Calculated properties

compound	symmetry	experiment	method	volume [Å³/atom]
Sc4P3Te	P63/mmc	-	r2SCAN	20.3
CaAg2P2	I4/mmm, tetragonal	-	r2SCAN	19.1
LaPd3P	Aea2, orthorhombic	-	r2SCAN	18.8
K4InI5	I4/mmm	-	r2SCAN+rVV10	42.6
Rb4MgH6	P4/mnc	-	r2SCAN	22.4
MgFeRhO4	P4122	-	r2SCAN+U	10.9
ordered Nb3In0.75Al0.25	Pmmm, orthorhombic	-	r2SCAN	18.4
BaPbNiF6	P3, trigonal	-	r2SCAN+U	14.4
ZnSiF6	P-31c, trigonal	-	r2SCAN	10.7
Ba2Pd4In5	Fmmm	-	r2SCAN	25.3
HfFe8Al3	P3m1, trigonal	-	r2SCAN	13.2
CsB3O3F2(OH)2	P21/c	volume 13.08 Å³/atom (300 K, diffraction)	r2SCAN	13.0
Sc2Ta4Al3C3	C2/c, monoclinic	-	r2SCAN	15.2
La2Cu3Ga	Imm2, orthorhombic	-	r2SCAN	21.7
YCuSi	P-6m2, hexagonal	YCuSi (P63/mmc): volume 18.49 Å³/atom (diffraction)	r2SCAN	18.8
GaSiSe3	C2/m, monoclinic	-	r2SCAN+rVV10	24.4
MgIn6Sn2	P-3m1, trigonal	-	r2SCAN	26.4
Pt5AlSi	P4/mmm	-	r2SCAN	15.1
C6H12PN3	R3m, rhombohedral	volume 8.23 Å³/atom (100 K, diffraction)	r2SCAN+rVV10	7.9
SmCoSi2	Cmcm, orthorhombic	-	r2SCAN	16.7
Cs3Zr7BCl20	R-3c, rhombohedral	volume 26.29 Å³/atom (diffraction)	r2SCAN+rVV10	25.9
Ir4Si5	P21/m, monoclinic	-	r2SCAN	14.5
Mg4Rh3Au	R-3m, rhombohedral	-	r2SCAN	15.2
ordered Cs0.25K0.75Br	Cmmm, orthorhombic	-	r2SCAN+rVV10	38.1
Rh9IrZn2	P4/mmm, tetragonal	-	r2SCAN	13.7
Tl4PuSe4	C2/m	-	r2SCAN+rVV10	30.1
Sr2Ta2O7	Fd-3m, cubic	Sr2Ta2O7 (Cmc21): volume 13.84 Å³/atom (diffraction)	r2SCAN	13.7
Pb2HgCrO6	P-1	volume 16.56 Å³/atom (293 K, diffraction)	r2SCAN+rVV10	16.4
K6NiBr8	Fm-3m, cubic	-	r2SCAN+U+rVV10	35.4
KCeVO5	C2/c, monoclinic	-	r2SCAN	16.6
Rb2KNpS4	P2/m, monoclinic	-	r2SCAN+rVV10	29.6
LaIr6Si4	P-6m2, hexagonal	-	r2SCAN	15.0